Calculated properties

According to GGA-PBEsol, Mn2NiZn3 [P4/mmm] has a volume of 12 Å³ per atom. At the SCC-DFTB (tight binding) level, open-framework silicon (Si24) shows a volume of 22 Å³ per atom. Experimentally, Si (Fd-3m) has a volume of 20.02 Å³/atom (diffraction). At the GGA-PBEsol level, Ni3CoY2Si4 [P-4m2] (+1.5% biaxial strain in the (100) plane) shows a volume of 15 Å³ per atom. At the HSE level, ZrMgK2Se3S [C2/m] (C2/m order with 44% unlike pairs) shows a volume of 25 Å³ per atom. According to vdW-DF3-opt1, R-niobium pentoxide has a volume of 14 Å³ per atom. In experiments on it, the volume is 14.64 Å³/atom (diffraction). At the GGA-PBEsol level, manganese orthotellurate [R-3] shows a volume of 12 Å³ per atom. Measurements on it find a volume of 12.11 Å³/atom (293 K, diffraction). At the rev-vdW-DF2 level, MnGeO2 [Cmc21] (-1% biaxial strain in the (010) plane) shows a volume of 13 Å³ per atom. According to r²SCAN, nickel subsulfide [Cmcm] has a volume of 12 Å³ per atom. When Ni3S2 (R32) is measured, the volume is 13.50 Å³/atom (diffraction). According to r2SCAN0+SOC, Ga2O6BrCl [R3m] has a volume of 17 Å³ per atom. At the HSE level, RuAsSe [P21] (+1% biaxial strain in the (001) plane) shows a volume of 18 Å³ per atom. According to r2SCAN+D3(BJ), Hf2S3Se [Cm] has a volume of 29 Å³ per atom. At the WC level, InSc2SbO6 [R3] shows a volume of 13 Å³ per atom.